Simulation summary

Task: estimate the r²SCAN result for elpasolite Cs2AgSbCl6.
Answer: ΔHf -1.5 eV per atom

Q: What does GGA-PBEsol give for ZrGe3Si2N8 [C2]?
A: The electron effective mass is 0.35 m_0.

Task: estimate the rigid-ion Morse (force field) result for GeSi2O6 [C2] (-2.25% biaxial strain in the (100) plane, other dimensions held).
Answer: elastic strain energy 3.484 meV per atom and mean biaxial stress (tension positive) -1.929 GPa

As measured, AlN (F-43m) has a smallest direct gap of 5.93 eV (film, spectroscopic ellipsometry).
Task: estimate the HSEsol result for B1 AlN.
Answer: computed minimum vertical band gap 7.210 eV

Task: estimate the GGA-PBEsol result for Mg2AgPt [Fm-3m] (P = 8 GPa).
Answer: density of states N(E) averaged over approximately EF ± 0.2 eV 0.300 states/eV per atom

Experiment gives Tb3Co11B4 (P6/mmm) a = 5.062 Å (Ce3Co11B4 type, 298 K).
Task: estimate the GGA-PBE result for Tb3Co11B4 [P6/mmm].
Answer: lattice parameter a 5.038 angstrom and unit-cell parameter c 9.725 angstrom

Q: What does LDA give for IrCo2PtSi4 [Pm] (in the IrCo2NiSi4 lattice)?
A: The computed band-gap energy is 0.0 eV.

Task: estimate the PET-OMat-S (machine-learned potential) result for CaLiBi [P4/nmm].
Answer: ΔHf -0.8 eV per atom

Task: estimate the MACE-MPA-0 (machine-learned potential) result for Mg2Pb4S5Se [P3m1].
Answer: ΔHf -0.7 eV per atom

Measurements on TaN (P6/mmm) find a volume of 11.31 Å³/atom (diffraction).
Task: estimate the SCAN result for δ-TaN [Fm-3m].
Answer: volume 11 Å³ per atom

Task: estimate the HSE06@PBE result for ZnCdPb4O6 [Cm].
Answer: computed band-gap energy 2.6 eV

Task: estimate the PET-MAD-S 1.6 (machine-learned potential) result for NaCl-type SnTe (under uniaxial strain of +0.8% in the [110] direction).
Answer: elastic strain energy 0.246 meV per atom and uniaxial stress σ (positive in tension) 0.294 GPa

Task: estimate the GGA-PBE result for CsRb [P4/mmm] (+3% biaxial strain in the (100) plane, other dimensions held).
Answer: average nearest-neighbor distance ⟨dNN⟩ 5.304 angstrom, min. Rb–1NN distance 5.304 angstrom and maximum distance from Rb to its first-shell neighbors 5.463 angstrom

Task: estimate the GGA-PBE result for CaMg2Sb2 [P-3m1] (uniaxial ε_[11-20] = +1%, ε⊥ = 0).
Answer: average nearest-neighbor distance ⟨dNN⟩ 2.955 angstrom, min. Ca–1NN distance 3.279 angstrom and maximum distance from Ca to its first-shell neighbors 3.297 angstrom

Task: estimate the GGA-PBE result for ZrMoN2 [R-3m] (uniaxial ε_[1-100] = +4.5%, ε⊥ = 0).
Answer: average nearest-neighbor distance ⟨dNN⟩ 2.247 angstrom, min. Zr–1NN distance 2.254 angstrom and maximum distance from Zr to its first-shell neighbors 2.307 angstrom

Q: What does PET-OMat-S (machine-learned potential) give for famatinite-type Cu3AsSe4 (under uniaxial strain of -1.5% in the [001] direction)?
A: The volume is 22 Å³ per atom.